1. Zr2O in P-3m1: LDA formation enthalpy -2.02 eV/atom
2. ZnSnSb2 in I-42d, (110) biaxial strain, ε_∥ = +1.5%, ε_⊥ = 0: HSE06 calculated band gap 0.28 eV [lab value: unstrained ZnSnSb2 (I-42d): band gap 0.4 eV]
3. MgScZnPt in P4mm: LDA electronic density of states near the Fermi level (within about 0.2 eV) 0.525 states/eV per atom
4. LaMg2Zn2 in C2/m: MACE-MPA-0 (machine-learned potential) (remark: doubtful: it relaxed to a cell whose proportions differ from the given one's by over 8%) bulk modulus B 44 GPa
5. La3SnO in Pm-3m, -0.8% (001) biaxial strain: OFR2 electronic density of states near the Fermi level (within about 0.2 eV) 0.932 states/eV per atom, E(ε) − E(0) 1.576 meV/atom, mean in-plane stress σ_∥ (positive = tensile) -1.292 GPa
6. SrPtAs in Fdd2: HSE06 electronic density of states near the Fermi level (within about 0.4 eV) 0.326 states/eV per atom
7. Ni2Ta4S11O in Cm: HSE06 calculated band gap 0.00 eV
8. Pb3Sn2S5 in Immm: r2SCAN formation enthalpy -0.57 eV/atom